Lattice constant c: calculated and measured

Sr2VTaO6 (I4/m)
- calculated, PBE+U: 8.189 Å
- measured: 7.945 Å (synchrotron X-ray powder diffraction)

CaCu5-type LaNi5
- calculated, PBE: 3.983 Å
- calculated, r²SCANh: 3.931 Å
- calculated, MS2: 3.908 Å
- calculated, r²SCAN+rVV10: 3.924 Å
- calculated, r²SCAN: 3.94 Å
- calculated, HSE06: 4.086 Å
- calculated, LDA: 3.865 Å
- calculated, PBEsol: 3.921 Å
- measured: 3.986 Å (polycrystal)

LiCa3OsO6 (R-3c)
- calculated, r²SCAN: 10.74 Å
- calculated, LDA: 10.55 Å
- calculated, PBE0: 10.74 Å
- calculated, HSEsol: 10.64 Å
- calculated, AM05: 10.72 Å
- calculated, BLYP: 10.91 Å
- calculated, HSE06: 10.74 Å
- calculated, MS2: 10.73 Å
- measured: 10.78 Å (290 K, diffraction)

CsCdN3O6 (R3)
- calculated, HSE06: 9.495 Å
- calculated, PBEsol: 9.368 Å
- measured: 9.417 Å (diffraction)

Ti3Si (P42/n)
- calculated, r²SCAN: 5.065 Å
- measured: 5.069 Å (Ti3P type)

21R-SiC (R3m)
- calculated, HSE06: 52.77 Å
- calculated, LDA: 52.52 Å
- calculated, PBEsol: 52.89 Å
- calculated, r²SCAN: 52.85 Å
- calculated, PBE: 53.14 Å
- measured: 52.89 Å (21R)
- measured: 52.88 Å (21R)

Dy2O2S (P-3m1)
- calculated, PBEsol: 6.506 Å
- measured: 6.556 Å (powder, XRD pattern fitting)
- measured: 6.603 Å (La2O3 type)
- measured: 6.597 Å (powder XRD)

Sr3NiRhO6 (R-3c)
- calculated, PBE+U: 11.17 Å
- measured: 11.062 Å (K4CdCl6 type)

Hf2Ni (I4/mcm)
- calculated, PBEsol: 5.139 Å
- calculated, r²SCAN: 5.232 Å
- measured: 5.252 Å

Tb3Ni7B2 (P63/mmc)
- calculated, PBE: 14.29 Å
- measured: 14.335 Å (298 K)
- measured: 14.31 Å (298 K)

D022-TiGa3 (I4/mmm)
- calculated, PBEsol: 8.677 Å
- calculated, PBE: 8.818 Å
- measured: 8.734 Å (diffraction)
- measured: 8.748 Å (diffraction)

hexagonal BaTiO3 (P63/mmc)
- calculated, PBEsol: 13.88 Å
- calculated, PBE: 14.05 Å
- calculated, r²SCAN: 13.95 Å
- measured: 13.965 Å (6H perovskite)
- measured: 14.05 Å (hexagonal)